Simulation summary

crystal; symmetry; case; theory; remark; result; lab value
YBiOS2; Ima2, No. 46; -; DFT-LDA; doubtful: it includes the strain energy of another functional's geometry; mixing energy relative to Bi2OS2 and Y2OS2 in the Ibam structure -0.366 meV atom⁻¹; -
ordered Hg0.8Zn0.2S0.6Se0.4; R3m, No. 160; -; PET-OMAD-S (machine-learned potential); -; bulk elastic modulus 57 GPa; -
rubidium tin aluminum fluoride (RbSnAlF6); P1, No. 1; -; DFT (PBEsol); -; ε(0) 17.0; -
NbNi3; Pmmn; -2% uniaxial strain along [010]; r2SCAN+rVV10; -; "N(E) within ~0.2 eV of EF 0.602 states/eV per atom; strain energy 4.935 meV atom⁻¹; applied uniaxial stress (σ > 0 for tension) -6.847 GPa"; -
potassium magnesium antimonide (KMg4Sb3); R-3m, No. 166; -; AK13; -; computed smallest direct gap 1.790 eV; -
Fe3Al; Fm-3m; -; SevenNet-0 (machine-learned potential); -; cell volume per atom 11.8 Å³ per atom; -
SrAl4 intermetallic; I4/mmm, No. 139; -; HSE06 hybrid DFT; -; computed energy gap 0.00 eV; -
AlB3P2As2; P3m1; -; DFT (PBEsol); -; enthalpy of formation -0.08 eV per atom; -
lithium calcium cobalt hydride (LiCaCoH6); F-43m, No. 216; +1% (110) biaxial strain; PBEsol+DMFT; -; "largest long-lived d-shell local moment in the paramagnetic state 0.000 μ_B; largest instantaneous d-shell magnetic moment 1.184 μ_B"; -
calcium nitride (Ca3N2); R-3c, No. 167; -; HLE16; -; "relative permittivity εr (electronic contribution, averaged over directions) 5.372; static refractive index n(0) averaged over directions 2.318"; -
AlPOTe2Se; P1; -; r2SCAN meta-GGA; -; "direction-averaged hole mass mh (harmonic mean) 1.129 m0; maximum zone-centre vibrational frequency of the computational cell 946.3 1/cm; mixing energy relative to AlPOSe3 and AlPOTe3 in the P1 structure 5.191 meV atom⁻¹"; -
ordered V2In0.5Ga0.5C; P-6m2, No. 187; -; MACE-MPA-0 (machine-learned potential); -; "C44 78.86 GPa; ν (Hill average) 0.284; longitudinal wave speed cL in a polycrystal 6.500 km s⁻¹; vt (polycrystal) 3.569 km s⁻¹; ΘD (elastic) 508.2 K"; -
InScAl3N5; R3m; -2.4% uniaxial strain along [0001]; r2SCAN+D3(BJ)+SOC; -; cell volume per atom 11.9 Å³ per atom; -
In4N2AsSb; Pmm2, No. 25; -; HSE06 hybrid DFT; -; cell volume per atom 22.4 Å³ per atom; -
lithium manganese gallium oxide (LiMn2GaO4); I-42m, No. 121; -; TASK; not the ground state; average electron effective mass 0.32 m0; -
ThSi2-type yttrium disilicide; -; +1.5% (001) biaxial strain; SCAN; -; computed energy gap 0.00 eV; unstrained YSi2 (phase not stated): band gap 0 eV (metallic, no gap)
Ti4InGeN2; P-6m2; -; SOGGA11; -; cell volume per atom 14.1 Å³ per atom; -
Fr2AsOCl4F; I4mm, No. 107; uniaxial strain ∥ [001]: -2.4%; r2SCAN+SOC; -; cell volume per atom 29.5 Å³ per atom; -
lanthanum bismuth arsenide (La3BiAs2); Immm, No. 71; -; HSE06 hybrid DFT; -; "N(E) within ~0.2 eV of EF 0.065 states/eV per atom; shear modulus (VRH average) 38.83 GPa; Hill-averaged Young's modulus 96.49 GPa; ν (Hill average) 0.243; longitudinal wave speed cL in a polycrystal 4.112 km s⁻¹; vt (polycrystal) 2.397 km s⁻¹"; -
InGa5As6; P3m1; -; GFN1-xTB (tight binding); -; "C44 20.70 GPa; ν (Hill average) 0.301; theoretical Vickers hardness (Hv, empirical model) 4.068 GPa; longitudinal wave speed cL in a polycrystal 4.257 km s⁻¹; vt (polycrystal) 2.271 km s⁻¹; ΘD (elastic) 261.2 K"; -
wurtz-stannite AgCd2GaSe4; -; -; HSE06 hybrid DFT; -; "lattice constant a 8.561 Å; lattice constant b 7.281 Å; unit-cell parameter c 6.955 Å; ρ_calc 5.503 g/cm^3; average nearest-neighbour interatomic distance 2.508 Å; average distance from Ag to its 4 nearest neighbors 2.683 Å"; "a = 8.405, b = 7.193, c = 6.843 Å (powder X-ray diffraction, on the paper's own axes); AgCd2GaSe4 (orthorhombic wurtzite superstructure): density 5.763 g/cm³ (calculated from lattice parameters)"
MoIrGe; F-43m; -; DFT (PBEsol); -; "N(E) within ~0.2 eV of EF 0.776 states/eV per atom; ⟨vF⟩ 3.621 10⁵ m/s; shear modulus (VRH average) 61.70 GPa; Hill-averaged Young's modulus 169.3 GPa; C11 280.2 GPa; C12 191.0 GPa"; -
Nb3Zn2 intermetallic; I4/mmm, No. 139; -; HSE06 hybrid DFT; -; enthalpy of formation 0.04 eV per atom; -
Sr4BiTe2Br; I4/mmm; -; PBEsol+D3; -; bulk elastic modulus 34 GPa; -